Compound; Symmetry; Functional; Remark; Compression modulus [GPa]; experiment
In3GaAl3N7; Cm, #8; PET-MAD-S 1.6 (machine-learned potential); -; 174; -
Nb5Cu; P2/m, #10; r²SCAN; -; 173; -
Sb4As2S3; C2/m; SevenNet-l3i5 (machine-learned potential); doubtful: it relaxed to a cell whose proportions differ from the given one's by over 8%; 20; -
YNbN2O; Ima2, #46; GGA-PBEsol; -; 200; -
W2MoCo3; Pmm2, #25; GGA-PBEsol; -; 291; -
HfMoCN; P31m, #157; MACE-MPA-0 (machine-learned potential); -; 195; -
HfTi3CN2; P1, #1; PET-OMAD-S (machine-learned potential); -; 198; -
TiRh5; Cmmm, #65; PET-OMAD-S (machine-learned potential); -; 249; -
FeNb2S6; Cm, #8; HSE06+D3; -; 45; -
Cd5Se4Te; I-4; PET-OMat-S (machine-learned potential); -; 42; -
Ta7Rh6; R-3m; GGA-PBEsol; -; 260; -
K3H2F; Immm, #71; GGA-PBEsol; -; 19; -
Ti2Se3; P21/m; GGA-PBEsol; -; 67; -
CdHgSeTe; Cm; GGA-PBEsol; -; 46; -
ordered MgGa0.5AlIn0.5O4; Cm, #8; MACE-MPA-0 (machine-learned potential); -; 161; -
chalcopyrite ZnGeP2; I-42d, #122; LDA; -; 89; bulk modulus 79 GPa (energy-dispersive x-ray diffraction in a diamond anvil cell)